DFT results

Within HSE06+D3, Ag is found to have a TD of 246 K. In the lab, Ag (Fm-3m) shows a Debye temperature of 225 K (compiled low-temperature limit).